When rubidium fluoride (F$\bar{4}$3m, cubic) is calculated with GGA-PBEsol (remark: without LO-TO splitting), the top zone-centre optical mode is 180 cm-1. Measurements on RbF (Fm-3m) find a highest zone-centre phonon of 156 cm⁻¹ (far-infrared reflection).

We ran SevenNet-0 (machine-learned potential) on orthorhombic ZnB4Ge (Pmmm) (remark: doubtful: it relaxed to a cell whose proportions differ from the given one's by over 8%) and found that its wavenumber of the lowest-lying optical phonon at the Brillouin zone centre (negative if imaginary) is -177.5 cm-1.